Calculated properties

- SmPd₂Ga in Pnma, #62: DFT-r2SCAN density 9.60 g/cm³, energy above competing phases -19 meV/atom, states at Fermi level 0.48 per eV per atom
- NaSr₃RuO₆ in R3̄c, #167: DFT-r2SCAN energy of formation -2.43 eV/atom
- CaZnSe₂ in Pmn2₁, #31: DD-RSH-CAM computed band gap by DD-RSH-CAM 3.03 eV
- Sr₃Ga₂O₆ in I4/mmm, #139: DFT-r2SCAN elongation of the equilibrium shape 1, flatness of the equilibrium shape 1.16, share of the equilibrium shape on its main form of face 36 %, mean surface energy of the equilibrium shape 0.91 J/m², formation energy of a 5 nm particle -2.548 eV per atom, sphericity of the equilibrium shape 0.915
- Ru2WSi in I4/mmm, (101) surface: DFT-r2SCAN surface energy 1.41 J/m2
- CsHgTl₃ in I4mm, #107, (001) surface plane: DFT-r2SCAN (remark: on the second side of (001), next to Cs and Tl) barrier to splitting gaseous H2 in r2SCAN 1.21 eV, energy of H2's fragments side by side in r2SCAN 0.78 eV, transition-state energy for splitting H2 in r2SCAN 1.21 eV
- VCr₂B₄ in Immm, #71, (110) surface plane: DFT-r2SCAN surface energy 2.81 J/m2
- Hf5Al3C in P63/mcm: r2SCAN+rVV10 net moment 0.00 μB/atom
- Cd3IrO6 in R-3: DFT-r2SCAN density 7.78 g/cm³, energy above competing phases 30 meV/atom, cohesive energy 3.79 eV/atom
- Sc3Bi2Te in P-3m1, (10-12) surface: DFT-r2SCAN surface energy 0.46 J/m2
- HfZr₂N₂ in P3̄m1, #164: r2SCAN+rVV10 volume 14.2 Å³/atom
- ZrCuSiAs-type LaZnAsO, gap: HSE06, wavelength: 589, thickness: 500: r2SCAN with independent particles and HSE06's gap, at long wavelengths long-wave refractive index by independent particles 2.94, long-wave birefringence by independent particles 0.170
- Sc8Te3 in C2/m: r2SCAN+rVV10 energy of formation -0.78 eV/atom
- Mg2ZnO3 in P-3m1: DFT-r2SCAN density-of-states mass of the electrons 0.34 mₑ, density-of-states mass of the holes 4.49 mₑ, electrons' least distance to the next band, among the states near their edge 3.25 eV, electron mass in the lightest direction 0.34 mₑ, electron mass in the heaviest direction 0.35 mₑ, distance from the electrons' edge to the other spin's 0.00 eV
- Bi₂GeTe₄ in R3̄m, #166: r2SCAN+D4 energy of a vacancy of Te in a face 1.60 eV
- La3GaTe2 in Fddd: DFT-r2SCAN bulk modulus 51 GPa
- Fe2Zn5 in P4/mbm: DFT-r2SCAN volume 13.9 Å³/atom
- hexagonal elpasolite Cs₂NaCrF₆: r2SCAN+rVV10 (remark: the magnetic order is undecided) net moment 0.30 μB/atom
- Ca₄LaTe₅ in I4/mmm, #139: r2SCAN+rVV10 energy of formation -1.89 eV/atom
- Bi₃InO₆ in R3̄, #148, spin-paired calculation: r2SCANh computed least direct gap 3.44 eV, density 8.42 g/cm³
- Ru₂Be₂Ga in I4/mmm, #139, (001) surface plane: DFT-r2SCAN work function 4.28 eV
- Cu2CdSnTe4 in I-42m: DFT-HSE06 computed least direct gap 0.69 eV
- ordered Hg₀.₄Cd₀.₆Se₀.₂S₀.₈ in I4̄m2, #119: HSEsol computed least direct gap 0.95 eV, density 6.18 g/cm³, energy above competing phases 6 meV/atom
- AlSbI₆ in P2₁/m, #11, (201) surface plane: r2SCAN+rVV10 (remark: perhaps lowered by a distortion) surface energy 0.09 J/m2
- CaWO4 in I41/a: DFT-HSE06 net moment 0.00 μB/atom
- Zn₂InSbO₆ in R3, #146: r2SCAN+rVV10 volume 11.2 Å³/atom
- B33 HfPt in Cmcm: r2SCAN+rVV10 volume 18.4 Å³/atom; vs lab value: HfPt (Pm-3m): volume 16.85 Å³/atom (diffraction)
- HgBeSe₂ in I4̄2d, #122: r2SCAN+rVV10 bulk modulus 66 GPa
- ZnIn2SnO6 in R3, (10-14) surface: DFT-r2SCAN surface energy 1.28 J/m2
- Y₂RhGa₈ in P4/mmm, #123: DFT-r2SCAN density 6.88 g/cm³, energy above competing phases 31 meV/atom, cohesive energy 3.90 eV/atom, states at Fermi level 0.34 per eV per atom
- Bi₂Fe₄O₉ in Pbam, #55: r2SCAN+U density 6.35 g/cm³, energy above competing phases 0 meV/atom; vs lab value: density 6530 kg/m³
- Ti₂SnN in P6₃/mmc, #194, neutral vacancy on the N sublattice, N-rich: DFT-r2SCAN defect formation energy 4.18 eV